First-principles data

r²SCAN run on monoclinic MgZn2Cd3Se3Te3 (space group Cm) finished: crystallographic density Dx = 5.234 g/cc, average nearest-neighbor distance = 2.621 angstrom, unit-cell edge length a = 7.529 angstrom, unit-cell edge length b = 13.05 angstrom, cell parameter along the c axis = 7.610 angstrom, conventional unit-cell parameter β = 109.2 °
r²SCAN run on orthorhombic VZr2TiN4 (space group Cmmm) (remark: doubtful) finished: crystallographic density Dx = 6.389 g/cc, average nearest-neighbor distance = 2.200 angstrom, unit-cell edge length a = 6.269 angstrom, unit-cell edge length b = 8.829 angstrom, cell parameter along the c axis = 3.167 angstrom, ⟨d⟩ from the V site to its 6 NNs = 2.247 angstrom
GGA-PBEsol run on MoPdSe4 (space group P21/c) finished: crystallographic density Dx = 7.557 g/cc, average nearest-neighbor distance = 2.490 angstrom, unit-cell edge length a = 6.056 angstrom, unit-cell edge length b = 6.123 angstrom, cell parameter along the c axis = 6.142 angstrom, conventional unit-cell parameter β = 90.09 °
r²SCAN run on rhombohedral CuBiSe2 (space group R3m) finished: crystallographic density Dx = 6.403 g/cc, average nearest-neighbor distance = 2.608 angstrom, unit-cell edge length a = 4.095 angstrom, cell parameter along the c axis = 23.06 angstrom, ⟨d⟩ from the Cu site to its 6 NNs = 2.805 angstrom
r²SCAN run on K2NiF4-type Sr2TiO4 finished: crystallographic density Dx = 5.010 g/cc, average nearest-neighbor distance = 2.109 angstrom, unit-cell edge length a = 3.889 angstrom, cell parameter along the c axis = 12.59 angstrom, avg. distance from Ti to its 6 NNs = 1.959 angstrom; vs experiment: density 4.7 g/cm³, a = 3.886, c = 12.597 Å (K2NiF4 type)
HSE run on monoclinic MgZn3Hg2O6 (space group Pm) finished: crystallographic density Dx = 8.234 g/cc, average nearest-neighbor distance = 2.043 angstrom, unit-cell edge length a = 5.442 angstrom, unit-cell edge length b = 3.143 angstrom, cell parameter along the c axis = 8.653 angstrom, conventional unit-cell parameter β = 102.1 °
r²SCAN run on tetragonal La2Y2O (space group P4/mmm) finished: crystallographic density Dx = 5.803 g/cc, average nearest-neighbor distance = 2.714 angstrom, unit-cell edge length a = 5.416 angstrom, cell parameter along the c axis = 4.601 angstrom, avg. distance from La to its 2 NNs = 2.708 angstrom, avg. distance from Y to its 2 NNs = 2.927 angstrom
r²SCAN run on orthorhombic Mo2RhCo (space group Pmmm) finished: crystallographic density Dx = 10.77 g/cc, average nearest-neighbor distance = 2.616 angstrom, unit-cell edge length a = 2.685 angstrom, unit-cell edge length b = 3.791 angstrom, cell parameter along the c axis = 5.355 angstrom, ⟨d⟩ from the Co site to its 12 NNs = 2.663 angstrom
r²SCAN run on monoclinic ScTaIr2 (space group Pm) finished: crystallographic density Dx = 15.42 g/cc, average nearest-neighbor distance = 2.685 angstrom, unit-cell edge length a = 2.968 angstrom, unit-cell edge length b = 4.585 angstrom, cell parameter along the c axis = 4.847 angstrom, conventional unit-cell parameter β = 94.85 °
r²SCAN run on ZrTa2Nb2 (space group C2/m) finished: crystallographic density Dx = 11.22 g/cc, average nearest-neighbor distance = 2.831 angstrom, unit-cell edge length a = 13.95 angstrom, unit-cell edge length b = 4.687 angstrom, cell parameter along the c axis = 2.919 angstrom, conventional unit-cell parameter β = 97.66 °
HSE run on cubic ordered GaSb0.25P0.75 (space group P-43m) finished: crystallographic density Dx = 4.582 g/cc, average nearest-neighbor distance = 2.422 angstrom, unit-cell edge length a = 5.634 angstrom, avg. distance from P to its 4 NNs = 2.403 angstrom, avg. distance from Sb to its 4 NNs = 2.559 angstrom
r²SCAN run on monoclinic BaC2N2S2 (space group C2/c) finished: crystallographic density Dx = 2.755 g/cc, average nearest-neighbor distance = 1.543 angstrom, unit-cell edge length a = 10.45 angstrom, unit-cell edge length b = 6.851 angstrom, cell parameter along the c axis = 8.540 angstrom, conventional unit-cell parameter β = 90.42 °; vs experiment: a = 10.188, b = 6.872, c = 8.522 Å (diffraction, on the paper's own axes)
r²SCAN run on trigonal Sc2N (space group P-3m1) finished: crystallographic density Dx = 3.551 g/cc, average nearest-neighbor distance = 2.226 angstrom, unit-cell edge length a = 3.226 angstrom, cell parameter along the c axis = 5.392 angstrom, ⟨d⟩ from the Sc site to its 3 NNs = 2.226 angstrom
r2SCAN+D3(BJ) run on trigonal InGeSbS (space group P3m1) finished: crystallographic density Dx = 5.037 g/cc, average nearest-neighbor distance = 2.587 angstrom, unit-cell edge length a = 4.009 angstrom, cell parameter along the c axis = 8.082 angstrom, ⟨d⟩ from the Sb site to its 3 NNs = 2.633 angstrom
r²SCAN run on ScRhZn4 (space group F-43m), +1.2% uniaxial strain along [001] finished: crystallographic density Dx = 7.851 g/cc, average nearest-neighbor distance = 2.600 angstrom, shortest bond length from Sc to its first coordination sphere = 2.906 angstrom, maximum first-shell bond length around scandium = 3.041 angstrom, average transverse strain = -0.262 %
r²SCAN run on Hf3PtS7Te (space group R3m) finished: crystallographic density Dx = 6.405 g/cc, average nearest-neighbor distance = 2.502 angstrom, unit-cell edge length a = 7.498 angstrom, cell parameter along the c axis = 17.29 angstrom, ⟨d⟩ from the Hf site to its 6 NNs = 2.604 angstrom